Simulation summary

Calculations on AgNCO (space group P21/m) with r2SCAN+D3(BJ) yield a mean atomic volume of 14.2 Å³/atom. As measured, it has a volume of 14.89 Å³/atom (diffraction).
Calculations on the tin cobalt germanide SnCo3Ge2 (space group P6/mmm) with PET-OMat-S (machine-learned potential) yield a mean atomic volume of 14.8 Å³/atom.
Calculations on Ti2Pt2S6TeSe (space group P1) with rVV10 yield a mean atomic volume of 20.9 Å³/atom.
Calculations on La2Ni2Ga (space group P4/mbm) with GGA-PBEsol yield a mean atomic volume of 20.2 Å³/atom.
Calculations on Pb2SnSSe2 (space group Imm2) with HSE yield a mean atomic volume of 27.8 Å³/atom.
Calculations on Co6Cu (space group C2/m) with r²SCAN yield a mean atomic volume of 10.9 Å³/atom.
With GGA-PBEsol, we obtain for NaLi2MoO3F3 (space group R3) a mean atomic volume of 11.2 Å³/atom.
Calculations on the lead tin selenide PbSnSe2 (space group P4/nmm) with PET-MAD-S 1.6 (machine-learned potential) yield a mean atomic volume of 28.8 Å³/atom.
With HISS, we obtain for Sn4Cd2Te3S3 (space group Amm2) a mean atomic volume of 27.4 Å³/atom.
Calculations on Rb2CuAuI4Br2 (space group Fmmm) with r²SCAN yield a mean atomic volume of 37.2 Å³/atom.
Calculations on CdAl4SbP3Se (space group Pm) with GGA-PBEsol yield a mean atomic volume of 23.3 Å³/atom.
Calculations on the gadolinium cobalt boride GdCo2B2 (space group I4/mmm) with GGA-PBEsol yield a mean atomic volume of 11.7 Å³/atom.